{"compound": "ordered Ga0.2Al0.8As", "space_group": "I-4, #82", "method": "PET-MAD-S 1.6 (machine-learned potential)", "elastic-constant Debye temperature T_D [K]": 367.8}
{"compound": "sulfur", "space_group": "C2221, #20", "method": "rVV10", "volume per atom [Å³/atom]": 24.6, "lab value": "S (Fddd): volume = 26.15 Å³/atom (293 K, diffraction)"}
{"compound": "SrPdF6", "space_group": "Fm-3m, #225", "system": "with the lattice vectors of CaPdF6", "method": "GW (G0W0@r2SCAN)", "theoretical direct band gap [eV]": 6.769}
{"compound": "CNH6F", "space_group": "R3m, #160", "method": "LDA", "volume per atom [Å³/atom]": 7.7}
{"compound": "NaYSeTe", "space_group": "R3m, #160", "method": "PBEsol", "volume per atom [Å³/atom]": 27.7}
{"compound": "ordered GaP0.5Sb0.5", "space_group": "R3m, #160", "system": "-2.4% biaxial strain parallel to (0001)", "method": "HSE06", "theoretical direct band gap [eV]": 0.353, "strain energy [meV/atom]": 13.94, "average in-plane normal stress (+ tensile, − compressive) [GPa]": -3.964}
{"compound": "NbRuIr", "space_group": "P63/mmc, #194", "method": "PBEsol", "softest optical mode frequency at q = 0 (negative if unstable) [cm^-1]": 73.00, "phonon-limited in-plane resistivity ρ_ab at room temperature [μΩ cm]": 28.49, "ρ_ph(300 K) along c [μΩ cm]": 22.33, "electron-phonon coupling constant λ": 0.457, "mean free path l_e of conduction electrons at room temperature [nm]": 6.939}
{"compound": "Ga7As4Sb3", "space_group": "R3m", "system": "at 2 GPa", "method": "r2SCAN", "theoretical energy gap [eV]": 0.00}